[PBEsol] YSc4N5 (I4/m): K0 = 200 GPa
[PBEsol] Fe2PCl, 2D slab, uniaxial strain εxx = -0.5%, x ∥ shortest lattice vector (remark: doubtful: the cells may differ in a second way, such as a distortion that only some of them made, so their differences needn't come from the stated change): net magnetic moment μ = 1.08 μB/atom
[PBE] HfWO5 (Pmn21), -1.2% uniaxial strain along [100]: a-axis length = 3.814 Å, unit cell dimension b = 3.949 Å, c lattice constant = 13.43 Å, volumetric mass density = 7.261 g/cc, avg. NN distance rNN = 1.902 Å, shortest W nearest-neighbour distance = 1.779 Å
[PBE] ordered W0.75Mo0.25Si2 (C2/m, no. 12): density of states within about 0.4 eV of the Fermi energy = 0.134 states/eV per atom
[PBE+D3(BJ)] magnesium sulfide (P63mc, no. 186), +2% biaxial strain parallel to (0001): volume = 22.7 Å^3/atom [observed: unstrained MgS (Fm-3m): volume = 17.61 Å³/atom (diffraction)]
[HSE06] SnGe2Se3 (C2/m, no. 12), +2.25% biaxial strain parallel to (010): computed band-gap energy = 0.00 eV
[PBEsol] Ni3SeO6 (R3), +0.5% biaxial strain in the (10-10) plane (remark: not the ground state): computed band-gap energy = 0.00 eV
[LAK] MgAgAs-type hafnium nickel tin: formation energy = -0.54 eV per atom
[PBEsol] RuNiAl2 intermetallic (P4mm, no. 99): density of states within about 0.4 eV of the Fermi energy = 0.455 states/eV per atom
[PBEsol] lead hafnium niobium oxide (Pb3HfNb2O9) (Cmmm, no. 65): density of states within about 0.4 eV of the Fermi energy = 0.313 states/eV per atom
[PBEsol] MoSn2 intermetallic (P6222, no. 180), -0.8% biaxial strain parallel to (0001): a-axis length = 5.137 Å, c lattice constant = 7.450 Å, volumetric mass density = 9.755 g/cc, avg. NN distance rNN = 2.887 Å, shortest Sn nearest-neighbour distance = 2.887 Å, distance from Sn to its farthest first-shell neighbor = 3.008 Å
[PBE] fluorite-type PtGa2 (Fm-3m), +1.6% biaxial strain in the (001) plane: softest optical mode frequency at q = 0 (negative if unstable) = 147.9 cm⁻¹
[LDA] WPtS4 (P2/m): density of states within about 0.2 eV of the Fermi energy = 0.464 states/eV per atom
[HSE06] TiSi2O6 (C222, no. 21), +3% biaxial strain parallel to (001): computed band-gap energy = 5.69 eV
[GFN1-xTB (tight binding)] In5Ga2P4As3 (R3m, no. 160), +2% biaxial strain parallel to (11-20): volume = 26.1 Å^3/atom
[vdW-DF] hafnium tantalum selenide (Hf2TaSe6) (P-3m1, no. 164): formation energy = -1.17 eV per atom
[PBEsol] SrMg2In intermetallic (P4/mmm, no. 123): formation energy = -0.11 eV per atom
[LDA] indium gallium phosphide (In2GaP3) (Imm2, no. 44): a-axis length = 4.010 Å, unit cell dimension b = 12.05 Å, c lattice constant = 5.701 Å, volumetric mass density = 4.728 g/cc, avg. NN distance rNN = 2.401 Å
[PBEsol+D3(BJ)] SnGeSi2O8 (P3, no. 143), at p = 2 GPa (remark: doubtful): directional harmonic mean hole mass ⟨1/mh*⟩⁻¹ = 2.299 m_0
[HSE06@PBE] CuPt-ordered GaAlAs2 (R3m): computed minimum direct energy gap = 1.377 eV
[rev-vdW-DF2] TaMoS3Se (P3m1), +0.5% biaxial strain in the (0001) plane: density of states within about 0.2 eV of the Fermi energy = 0.445 states/eV per atom
[PBEsol] Fe3Co4Ni intermetallic (Amm2, no. 38): volume = 10.7 Å^3/atom
[rigid-ion Morse (force field)] TiSiO4 (P-421m): softest optical mode frequency at q = 0 (negative if unstable) = 159.2 cm⁻¹
[PBEsol] strontium hafnium ruthenium oxide (Sr2HfRuO6) (C2/m, no. 12), +4.5% (001) biaxial strain, out-of-plane dimension fixed: density of states within about 0.2 eV of the Fermi energy = 0.299 states/eV per atom, spin polarization around the Fermi energy = -98.24 %, largest local spin magnetic moment μ_spin = 1.093 μB, strain-induced change in total energy = 56.08 meV atom⁻¹, average in-plane normal stress (+ tensile, − compressive) = 14.56 GPa